{"compound": "In", "space_group": "I4/mmm", "method": "DFT-r2SCAN", "DOS near EF (about ±0.2 eV) [states/eV per atom]": 0.430, "Fermi-surface average of vF [10⁵ m/s]": 15.73, "isotropically averaged Drude plasma energy [eV]": 10.92, "intraband plasma frequency ωp (E ∥ ab) [eV]": 11.14, "Drude plasma frequency for light polarized along c [eV]": 10.45, "direction-averaged ρλ [10⁻¹⁶ Ω m²]": 6.941, "experiment": "plasma energy = 10.9 eV (unrestricted Drude plus two-Lorentz fit)"}
{"compound": "Pb2MgS3", "space_group": "P-3m1", "method": "DFT-PBEsol", "stiffness matrix element C13 [GPa]": 49.75, "stiffness matrix element C33 [GPa]": 104.8, "stiffness matrix element C44 [GPa]": 45.85, "νH": 0.285, "longitudinal wave speed cL in a polycrystal [km s⁻¹]": 4.105, "polycrystalline shear wave velocity [km s⁻¹]": 2.250}
{"compound": "zinc-blende CdSe", "space_group": "F-43m", "method": "DFT-PBEsol", "V/N [A^3/atom]": 28.2, "experiment": "CdSe (P63mc): volume = 28.05 Å³/atom (diffraction)"}
{"compound": "B2 RuSi", "method": "DFT-PBE", "calculated band gap [eV]": 0.00, "experiment": "RuSi (P213): band gap = 0.26 eV (electrical transport)"}